## Ge4TeSe3 (R-3m)
HSE06 results
computed energy band gap: 0.2 eV

## Sc₂OCl (P-3m1)
HSE06+D3 results
computed energy band gap: 0.0 eV

## Hg3Zn2Te5 (Imm2)
HSE06 results
computed energy band gap: 0.7 eV

## HgSO₄ (I4₁/amd)
r2SCANh results
computed energy band gap: 3.4 eV
measured: HgSO4 (Pmn21): band gap = 4.13 eV (298 K, UV-Vis-NIR transmittance)

## o-Zr₃N₄
GW (G₀W₀@r2SCAN) results
computed energy band gap: 0.6 eV
measured: band gap = 1.8 eV (optical absorption)

## KFeTi₂O₆ (Imm2)
r2SCAN results
computed energy band gap: 2.1 eV

## KCaBi (F-43m)
HSEsol results
computed energy band gap: 1.4 eV

## Cd₄MnTe₅ (I-4)
HSE06 results
computed energy band gap: 1.9 eV
measured: Cd0.8Mn0.2Te (alloy, F-43m): band gap = 1.9 eV (0 K, band-edge photoluminescence)